Computed values

## ordered In0.25Ga0.25Al0.5N [Cm]
HSE06@PBE results
calculated smallest direct gap: 2.928 eV

## TiNbFe4 [P63mc]
DFT (LDA) results
volume per atom: 11.7 A^3/atom

## MoReS3Se [Pm], two-dimensional (2D) nanosheet, 1 layer
r2SCAN+D3(BJ) results
remark: doubtful
vacuum work function: 4.27 eV

## ordered Sb2Se1.5TeS0.5 [Pm]
PBE+D3(BJ) results
density: 6.094 g/cm³
mean distance to the closest neighbouring atom: 2.814 Å
a: 7.060 Å
b lattice parameter: 4.083 Å
cell parameter along the c axis: 9.847 Å
β angle of the conventional unit cell: 103.9 °

## HfSiC2 [P3m1], (11-20) surface, 6.6 Å film
DFT (PBE) results
electron affinity (EA): 2.83 eV

## CdHfCl6 [R3], two-dimensional (2D) nanosheet, 3 layers
DFT (PBE) results
remark: doubtful: the reference from which the result counts may be unsound
electron affinity (EA): 4.37 eV

## Ga3Al3As5N [P31m]
DFT (PBEsol) results
electron effective mass: 0.11 m0

## gamma-WO3
DFT (PBEsol) results
a: 7.618 Å
b lattice parameter: 7.463 Å
cell parameter along the c axis: 7.717 Å
β angle of the conventional unit cell: 90.29 °
expt.: a = 7.297, b = 7.528, c = 7.68 Å (monoclinic, powder, P21/n setting, XRD Rietveld refinement, on the paper's own axes)

## (010)-oriented HfTaCrN3 surface [Imm2], 6.5 Å film
DFT (PBEsol) results
vacuum work function: 3.23 eV

## (001)-oriented NiS surface [Fm-3m], 9.3 Å film
DFT (PBE) results
remark: doubtful: it includes the strain energy of another functional's geometry
surface energy σ: 0.28 J m-2

## ordered In0.25Ga0.75Te0.25Se0.75 [P3m1], neutral gallium vacancy defect (VGa) (next to 1 Ga and 3 Se), under -0.75% of biaxial strain in the (0001) plane (on the ordered crystal's own axes), 32-atom cell
PBE+D3(BJ) results
remark: doubtful
total spin moment m_s of the cell: 0.333 μB
highest spin moment of any atom: 0.055 μB

## (11-20)-oriented GaAlNP surface [R3m], 3.5 Å film
DFT (PBE) results
electron affinity (EA): 4.07 eV

## NaLiPNbS6 [R3]
DFT (r2SCAN) results
remark: doubtful: it includes the strain energy of another functional's geometry
heat of formation: -0.80 eV/atom

## Ti2HfCN2 [P3m1], neutral hafnium vacancy defect (VHf), 24-atom cell
DFT (PBE) results
density of states within about 0.4 eV of the Fermi energy: 0.273 states/eV per atom

## Nb2AlC MAX phase, germanium substitutional on aluminum (GeAl), 1 in 8
DFT (r2SCAN) results
a: 3.111 Å
cell parameter along the c axis: 13.84 Å
average of the 12 shortest interatomic distances from the doping site: 2.972 Å
atomic volume change ΔΩ/Ω_0: -0.221 %

## K, (001)-oriented film, about 8 Å thick, with Cs for the outermost K
PW91 results
remark: doubtful
density of states within about 0.2 eV of the Fermi energy: 1.119 states/eV per atom

## (110)-oriented AlScGaN3 surface [I4mm], 8.6 Å film
PET-MAD-S 1.6 (machine-learned potential) results
surface energy σ: 1.17 J m-2

## NbMoS2Se2 [P-6m2], iron substitutional on molybdenum (FeMo), 1 in 4
PBE+D3(BJ) results
a: 3.284 Å
cell parameter along the c axis: 12.10 Å
average of the 6 shortest interatomic distances from the doping site: 2.431 Å
atomic volume change ΔΩ/Ω_0: -1.199 %

## zinc-blende InSb [F-43m], (110) surface, 6.8 Å film
SevenNet-l3i5 (machine-learned potential) results
surface energy σ: 0.31 J m-2

## YAlInN3 [P3m1]
r2SCAN0 results
calculated smallest direct gap: 4.148 eV

## SiC [R3m], under +2% of biaxial strain in the (111) plane
DFT (PBEsol) results
a: 3.144 Å
cell parameter along the c axis: 7.519 Å

## CuAu-ordered In0.5Ga0.5Sb
DFT (LDA) results
volume per atom: 30.7 A^3/atom

## VPtNi [Imm2]
MACE-MPA-0 (machine-learned potential) results
Hill shear modulus: 103.9 GPa
Young's modulus E in the Hill approximation: 273.2 GPa

## Pd2SiGe [Pmc21], Al substituting for Si, 1 in 8
DFT (PBE) results
remark: doubtful: it includes the strain energy of another functional's geometry
ΔE_sub: -0.79 eV

## GeSb2SeTe3, neutral germanium vacancy defect (VGe) in a sheet, 28-atom cell, from the pure elements
DFT (PBEsol) results
remark: doubtful: it includes the strain energy of another functional's geometry
E_form: 1.48 eV

## (11-20)-oriented WC-type NbN surface, 5.9 Å film
DFT (r2SCAN) results
vacuum work function: 4.07 eV
expt.: NbN (phase not stated): work function = 3.92 eV

## Na3BSeS2 [C2/c]
PET-OMat-S (machine-learned potential) results
heat of formation: -0.91 eV/atom

## AgSbO3 [P4/mbm]
DFT (PBEsol) results
density: 7.687 g/cm³
mean distance to the closest neighbouring atom: 2.089 Å
a: 5.488 Å
cell parameter along the c axis: 3.983 Å
average distance from Sb to its 6 nearest neighbors: 2.006 Å

## Ti3NbCN3 [R3m]
MACE-MPA-0 (machine-learned potential) results
elastic tensor component C44: 190.8 GPa

## KYS2 [R-3m]
DFT (r2SCAN) results
a: 4.043 Å
cell parameter along the c axis: 21.95 Å
expt.: a = 4.022, c = 21.85 Å (α-NaFeO2 type)

## CdSiAs2, (11-20)-oriented film, about 8 Å thick (on the ordered crystal's own axes), with Bi for the outermost As
PW91 results
electron affinity (EA): 4.07 eV

## (111)-oriented Al3Ag surface [Pm-3m], 11.6 Å film
DFT (PBE) results
remark: doubtful: it includes the strain energy of another functional's geometry
surface energy σ: 0.58 J m-2